Simulation summary

As measured, CdTe (F-43m) has a volume of 34.01 Å³/atom (diffraction). hexagonal CdTe was studied in Stillinger-Weber (force field), where its volume per atom equals 34.4 Å^3/atom. Within r²SCAN+D4, Zn₃BeTe₄ in P4̄3m (remark: doubtful: it includes the strain energy of another functional's geometry) is found to have a mixing energy relative to ZnTe and BeTe in the F4̄3m structure of 12.22 meV per atom. Mg₂SrSb₂ in P3̄m1 was studied in DFT (PBEsol), where its static εr equals 15.8. WC-type MoC was studied in r2SCAN meta-GGA, where its electronic density of states near the Fermi level (within about 0.2 eV) equals 0.195 states/eV per atom, its Fermi velocity averaged over the Fermi surface equals 5.830 10⁵ m/s, its direction-averaged ωp equals 4.160 eV, its in-plane Drude plasma frequency equals 4.335 eV, its Drude plasma energy ħω_p along the c axis equals 3.785 eV and its orientationally averaged ρλ figure of merit equals 17.32 10⁻¹⁶ Ω m². Within DFT (PBEsol), Al₂GaP₃ in I4̄m2 (uniaxial strain ∥ [001]: +0.8%) is found to have an average transverse strain of -0.262 %. AlTi₃B in Pm3̄m was studied in DFT (PBEsol), where its formation energy from the elements equals -0.40 eV per atom. Experiment gives BeTe (F-43m) a smallest direct gap of 4.2 eV. zinc-blende BeTe was studied in DFT (PBE), where its calculated smallest direct gap equals 3.618 eV. Within DFT (PBEsol), antifluorite Na₂Se (under 3 GPa) (remark: without LO-TO splitting) is found to have an ω_max(Γ) of 197 cm⁻¹.